Simulation summary

* niobium(IV) sulfide [No. 166], -1% [11-20] uniaxial strain: HSE06+D3(BJ) calculated band gap 0.00 eV [experiment: unstrained NbS2 (P63/mmc): band gap = 0 eV (a metal, no gap)]
* SrMnZnAs [P4/nmm], on the lattice of SrMnZnP: HSE calculated band gap 0.00 eV
* gold niobium telluride Au3NbTe4 [No. 111]: vdW-DF2 calculated band gap 0.00 eV
* C4H4S2 [No. 4]: HSE06+D3 calculated band gap 2.90 eV
* HfTiNbSn [P4mm], +0.8% biaxial strain in the (001) plane: HISS calculated band gap 0.00 eV
* Hg3Zn3Se5Te [No. 156]: HSE calculated band gap 0.63 eV
* C2As2F12N2Te4 [No. 14]: DSH calculated band gap 3.24 eV
* HfZr3STe7 [No. 156]: MVS calculated band gap 0.00 eV
* iridium, +1.5% shear deformation between [110] and [001]: PBEsol+SOC calculated band gap 0.00 eV [experiment: unstrained Ir (fcc, Fm-3m): band gap = 0 eV (a metal, no gap)]
* intermetallic V6MnCo [No. 200]: GGA-PBEsol calculated band gap 0.00 eV
* Al2Si2O7 [No. 227]: rSCAN calculated band gap 4.56 eV
* Hf4ZrS6Se4 [No. 156], under 2 GPa pressure: TPSSh calculated band gap 1.02 eV
* indium gallium phosphide InGaP2 [No. 156], -1.5% biaxial strain parallel to (0001): HSE calculated band gap 1.58 eV [experiment: unstrained InGaP2 (alloy, F-43m): band gap = 1.9 eV (295 K)]
* sudburyite (PdSb) [P63/mmc]: vdW-DF3-opt2 calculated band gap 0.00 eV [experiment: band gap = 0 eV (B8_1, a metal, no gap)]
* lithium actinium antimonide Li3AcSb2 [No. 164]: WC calculated band gap 0.19 eV
* 8H-zinc(II) sulfide [No. 186], -2.4% biaxial strain parallel to (11-20): r2SCAN+D4 calculated band gap 2.70 eV [experiment: unstrained ZnS (8H, P63mc): band gap = 3.83 eV]
* cobalt tungsten germanide Co2WGe2 [No. 139]: MVS calculated band gap 0.00 eV
* Ca4TeSF4 [Cmmm], +2.4% uniaxial strain along [010]: vdW-DF-cx calculated band gap 2.40 eV
* intermetallic CoNi12Au3 [No. 123], at the lattice parameters of CoNi12Cu3: r²SCAN calculated band gap 0.00 eV
* 15R-SiC [R3m], -1.6% uniaxial strain along [1-100]: r²SCAN calculated band gap 2.11 eV [experiment: unstrained SiC (15R, R3m): band gap = 3.02 eV (0 K, indirect)]
* C10H15N3O8 [No. 1], under 4 GPa pressure: LDA calculated band gap 4.04 eV
* intermetallic UIr [No. 14], +3% [010] uniaxial strain: PBEsol+SOC (remark: doubtful) calculated band gap 0.00 eV [experiment: unstrained UIr (P21/c): band gap = 0 eV (a metal, no gap)]
* C18H12N2S2 [No. 2], under 4 GPa pressure: HSEsol (remark: doubtful: the result may owe much to the strain of another method's geometry) calculated band gap 0.00 eV
* BaCaTaNbO6 [No. 216], +2% [001] uniaxial strain: GGA-PBEsol calculated band gap 0.00 eV
* Ba2VInAl2S8 [No. 111]: B1WC calculated band gap 2.26 eV
* ScTiCu2Si2 [P21/m], on the lattice of ZrScCu2Si2: r²SCAN calculated band gap 0.00 eV
* hafnium tin platinum selenide HfSnPt3Se10 [No. 156]: optB88-vdW calculated band gap 0.00 eV
* AlB2N2Sb [Imm2]: GGA-PBEsol calculated band gap 0.00 eV
* silver indium gallium selenide Ag2InGaSe4 [No. 82]: HSE calculated band gap 2.18 eV [experiment: AgGa0.5In0.5Se2 (alloy, I-42d): band gap = 1.4 eV (optical transmission edge)]
* Co3Ni3Ge2Si4 [No. 6], +2.25% shear deformation between [100] and [010]: BEEF-vdW calculated band gap 0.00 eV
* manganese aluminum germanide [No. 59], magnetic moments in a 90° spiral: HSE calculated band gap 0.00 eV [experiment: MnAlGe (P4/nmm): band gap = 0 eV (metallic, no gap)]
* calcium scandium bismuth oxide Ca2ScBiO6 [No. 225]: HSE calculated band gap 4.18 eV